ZrCl3 in P63/mcm / revPBE+D3 / volume: 25.5 Å³/atom [experimental value: ZrCl3 (C2/m): volume = 40.84 Å³/atom (diffraction)]